Simulation summary

BN (P-6m2), -2.4% biaxial strain in the (0001) plane / rev-vdW-DF2 (remark: without LO-TO splitting) / maximum zone-center phonon frequency (no LO-TO splitting) 1481 cm-1 [experimental value: unstrained BN (hexagonal, P63/mmc): highest zone-centre phonon = 1370 cm⁻¹ (Lorentz oscillator parameters from literature infrared data)]